DFT results

Task: estimate the DFT (PBEsol) result for cubic lanthanum aluminate.
Answer: volume 10.8 Å³ per atom
In experiments on LaAlO3 (Pm-3m), the volume is 11.11 Å³/atom (diffraction).

Task: estimate the DFT-LDA result for NiMnV2O7 (space group #5).
Answer: volume 11.2 Å³ per atom

Q: What does DFT (PBEsol) give for HfTaSi4 (space group #22)?
A: The volume is 15.0 Å³ per atom.

Task: estimate the PBE+D3(BJ) result for TiMoSSe3 (space group #156).
Answer: volume 19.6 Å³ per atom

Task: estimate the DFT (PBE) result for SnGeSi (space group #44) (uniaxial [100] strain of +1%).
Answer: volume 26.7 Å³ per atom

Task: estimate the Stillinger-Weber (force field) result for CdZn4S4Te (space group #160).
Answer: volume 22.6 Å³ per atom

Q: What does DFT (r2SCAN) give for Sn2O3 (space group P21/c)?
A: The volume is 14.1 Å³ per atom.

Q: What does SevenNet-0 (machine-learned potential) give for Ti3Nb2Cr3N8 (space group #6) ((010)-plane biaxial strain: +2.4%)?
A: The volume is 9.9 Å³ per atom.

Task: estimate the PET-OMAD-S (machine-learned potential) result for ScAlN2 (space group P3m1).
Answer: volume 12.2 Å³ per atom

Task: estimate the SevenNet-0 (machine-learned potential) result for CuZn3Sn2 (space group #25) ((100)-plane biaxial strain: +1.5%).
Answer: volume 19.6 Å³ per atom

Q: What does RPBE give for HfGeSi2O8 (space group Cmm2)?
A: The volume is 9.9 Å³ per atom.

Q: What does DFT (PBEsol) give for InAl3As4 (space group #8) (uniaxial [001] strain of +1%)?
A: The volume is 24.2 Å³ per atom.

Q: What does r2SCAN+D3(BJ) give for Al4S3Se3 (space group #10)?
A: The volume is 20.1 Å³ per atom.

Q: What does DFT (PBE) give for Bi2RuFeO6 (space group #25) (remark: doubtful)?
A: The volume is 14.0 Å³ per atom.

Task: estimate the SevenNet-l3i5 (machine-learned potential) result for TiTa2NbC4 (space group #8).
Answer: volume 11.0 Å³ per atom

Task: estimate the DFT (PBEsol) result for Cu2ZnSnO4 (space group P-3m1).
Answer: volume 13.0 Å³ per atom